Calculated properties

PET-OMat-S (machine-learned potential) gives open-framework Si (Si24) (under biaxial strain of -2.25% in the (001) plane) (remark: without LO-TO splitting) a top zone-centre optical mode of 538 cm-1. Measurements on unstrained Si (diamond, Fd-3m) find a highest zone-centre phonon of 519.5 cm⁻¹ (Raman).
SevenNet-l3i5 (machine-learned potential) predicts that rhombohedral Pb2SnTiO6 (lead tin titanium oxide) (R3m) (remark: without LO-TO splitting) has a top zone-centre optical mode of 737 cm-1.
GGA-PBEsol gives Cs2NaInCl6 (Fm-3m) (-1.6% biaxial strain in the (001) plane) (remark: without LO-TO splitting) a top zone-centre optical mode of 294 cm-1. Experimentally, unstrained Cs2NaInCl6 (Fm-3m) has a highest zone-centre phonon of 294.6 cm⁻¹ (single crystal, Raman spectroscopy).
GGA-PBE predicts that orthorhombic YPb2TaO6 (yttrium lead tantalum oxide) (Amm2) (+1.5% uniaxial deformation along [010]) (remark: without LO-TO splitting) has a top zone-centre optical mode of 772 cm-1.
PET-OMat-S (machine-learned potential) predicts that rhombohedral PbSnSe2 (lead tin selenide) (R-3m) (remark: without LO-TO splitting) has a top zone-centre optical mode of 136 cm-1.
GFN1-xTB (tight binding) predicts that orthorhombic AlB5N3P3 (Amm2) (remark: without LO-TO splitting) has a top zone-centre optical mode of 1452 cm-1.
SevenNet-0 (machine-learned potential) gives WC-type MoP (remark: without LO-TO splitting) a top zone-centre optical mode of 328 cm-1. In the lab, it shows a highest zone-centre phonon of 409 cm⁻¹ (single crystal, Raman at room temperature).
GGA-PBE predicts that delafossite YCuO2 (R-3m) (+0.5% uniaxial deformation along [0001]) (remark: without LO-TO splitting) has a top zone-centre optical mode of 645 cm-1.
PET-OMat-S (machine-learned potential) gives monoclinic Ir2NbMoO8 (iridium niobium molybdenum oxide) (Pm) (remark: without LO-TO splitting) a top zone-centre optical mode of 736 cm-1.
r²SCAN gives ZrSiO4 (P2) (remark: without LO-TO splitting) a top zone-centre optical mode of 1092 cm-1. In experiments on ZrSiO4 (zircon, tetragonal, I41/amd), the highest zone-centre phonon is 1008 cm⁻¹ (Raman spectroscopy).
LDA predicts that L10 NiCu (under biaxial strain of -2.4% in the (001) plane) (remark: without LO-TO splitting) has a top zone-centre optical mode of 301 cm-1.
PET-OMat-S (machine-learned potential) gives rock-salt TiN (Fm-3m) (remark: without LO-TO splitting) a top zone-centre optical mode of 486 cm-1.
SevenNet-l3i5 (machine-learned potential) gives orthorhombic ordered NbW0.5Mo1.5 (Cmm2) (remark: without LO-TO splitting) a top zone-centre optical mode of 221 cm-1.
SevenNet-0 (machine-learned potential) predicts that orthorhombic Mg3Zr2O7 (magnesium zirconium oxide) (Cmc2_1) (remark: without LO-TO splitting) has a top zone-centre optical mode of 704 cm-1.
GGA-PBE gives orthorhombic BiSbO4 (Cmmm) (+0.8% uniaxial deformation along [001]) (remark: without LO-TO splitting) a top zone-centre optical mode of 662 cm-1. In experiments on unstrained BiSbO4 (C2/c), the highest zone-centre phonon is 783 cm⁻¹ (powder, Raman).
GGA-PBE predicts that AsInS2Te (Imm2) (remark: without LO-TO splitting) has a top zone-centre optical mode of 320 cm-1.
r²SCAN gives Si3Ge5 (Pmm2) (+1.5% biaxial strain in the (100) plane, other dimensions held) (remark: without LO-TO splitting) a top zone-centre optical mode of 447 cm-1.
LDA gives YScN2 (P4/mmm) (remark: without LO-TO splitting) a top zone-centre optical mode of 542 cm-1.
GGA-PBE gives tetragonal Ba2HfPbO6 (barium hafnium lead oxide) (P4/mmm) (under biaxial strain of +3% in the (001) plane) (remark: without LO-TO splitting) a top zone-centre optical mode of 696 cm-1.
PET-MAD-S 1.6 (machine-learned potential) gives tetragonal Nb2Se8I (I422) (remark: without LO-TO splitting) a top zone-centre optical mode of 294 cm-1.
r²SCAN gives orthorhombic ordered Sn0.125Si0.875 (Amm2) (under biaxial strain of -2% in the (001) plane) (remark: without LO-TO splitting) a top zone-centre optical mode of 510 cm-1.
PET-OMAD-S (machine-learned potential) predicts that wurtzite CdS (P63mc) (remark: without LO-TO splitting) has a top zone-centre optical mode of 294 cm-1. As measured, CdS (F-43m) has a highest zone-centre phonon of 246 cm⁻¹ (film, 4.1 nm, 100 K, in situ resonant Raman).
r²SCAN+D4 gives tetragonal KBiO2 (potassium bismuth oxide) (P4mm) (remark: without LO-TO splitting) a top zone-centre optical mode of 340 cm-1.
SevenNet-0 (machine-learned potential) gives orthorhombic AlNbO4 (aluminum niobium oxide) (Pbcn) (remark: without LO-TO splitting) a top zone-centre optical mode of 809 cm-1.